Simulation summary

[r²SCAN] Zn8Ga4TaSb3N16 (100) surface in P-4 (remark: may be polar): surface energy = 1.88 J/m2
[r2SCAN+rVV10] Ba2PbMoO6 in P21/c: formation energy = -2.50 eV/atom
[r²SCAN] BeZnSi2As4 in Pc: formation energy = -0.27 eV/atom
[r²SCAN] Mg6ZnIn5 in P2/m: bulk modulus = 49 GPa
[HSEsol] MgAg7BeIn23As16Se16 in P1: formation energy = -0.46 eV/atom
[HSE] bismuthinite (bismuth trisulfide): calculated least direct gap = 1.83 eV, calculated band gap with spin-orbit coupling = 1.29 eV; vs experiment: optical gap 1.26 eV (at room temperature, by diffuse reflectance, on a powder); Bi2S3 (Pnma): smallest direct gap 1.7 eV (electrodeposited film)
[r²SCAN] MgNb2Se4 (100) surface in Pbcn: surface energy = 0.65 J/m2
[r²SCAN] Mg3Ga10As12 in P3m1: formation energy = -0.48 eV/atom
[r²SCAN] TbCoSi3 in I4mm: bulk modulus = 133 GPa
[r²SCAN] SrRh2P4 in I4/mmm: density = 5.39 g/cm³, energy above competing phases = 67 meV/atom, cohesive energy = 4.61 eV/atom, states at Fermi level = 0.36 per eV per atom
[HSE] Na12Fe12Te7SeO48 in R-3: calculated least direct gap = 3.74 eV, calculated band gap with spin-orbit coupling = 3.67 eV
[r2SCAN+rVV10] NbSbO5 in Cc: formation energy = -2.23 eV/atom
[r²SCAN] Nb3WIr2Pt6 in Pmm2: density = 18.05 g/cm³, cohesive energy = 6.93 eV/atom, states at Fermi level = 0.526 per eV per atom
[r2SCAN+rVV10] Cs3SeS4 in P-1: density = 3.72 g/cm³, energy above competing phases = 51 meV/atom, cohesive energy = 3.08 eV/atom
[HSE06+D3] ZnBeTe2 in Pna21: net magnetic moment = 0.00 μB/atom
[r²SCAN] Ta3WNi2N (311) surface in Fd-3m, spin-paired calculation: surface energy = 3.21 J/m2